{"compound": "Cs2CuF4", "space_group": "No. 139", "method": "DFT-PBEsol", "cell volume per atom [Å^3/atom]": 18.5}
{"compound": "Pb2Si4C3Ge3", "space_group": "No. 156", "method": "rev-vdW-DF2", "cell volume per atom [Å^3/atom]": 17.2}
{"compound": "Rb2CdHfSe4", "space_group": "No. 187", "method": "DFT-PBE", "cell volume per atom [Å^3/atom]": 36.0}
{"compound": "Hf3Nb3C2N4", "space_group": "No. 8", "method": "optB88-vdW", "cell volume per atom [Å^3/atom]": 11.6}
{"compound": "MgI2", "space_group": "No. 166", "system": "-1.5% biaxial strain in the (0001) plane", "method": "PET-OMat-S+D3(BJ) (machine-learned potential)", "cell volume per atom [Å^3/atom]": 32.7, "experiment": "unstrained MgI2 (P-3m1): volume = 34.18 Å³/atom (150 K, diffraction)"}
{"compound": "HfTaTiO6", "space_group": "Imm2", "method": "MACE-MPA-0 (machine-learned potential)", "cell volume per atom [Å^3/atom]": 10.3}
{"compound": "Sr2HfSnO6", "space_group": "P4/mmm", "system": "at 4.5 GPa", "method": "DFT-PBE", "cell volume per atom [Å^3/atom]": 13.7}
{"compound": "Co", "space_group": "Fm-3m", "method": "DFT-PBEsol", "cell volume per atom [Å^3/atom]": 10.5, "experiment": "volume = 11.13 Å³/atom (diffraction)"}
{"compound": "NbGaP", "space_group": "No. 189", "method": "MACE-MPA-0 (machine-learned potential)", "cell volume per atom [Å^3/atom]": 15.7}
{"compound": "HfTiSi2", "space_group": "No. 166", "method": "DFT-PBE", "cell volume per atom [Å^3/atom]": 17.8}
{"compound": "Au3CuSi4", "space_group": "No. 10", "method": "DFT-PBEsol", "cell volume per atom [Å^3/atom]": 16.8}
{"compound": "GaAl2P2As", "space_group": "No. 44", "method": "DFT-r2SCAN", "cell volume per atom [Å^3/atom]": 21.2}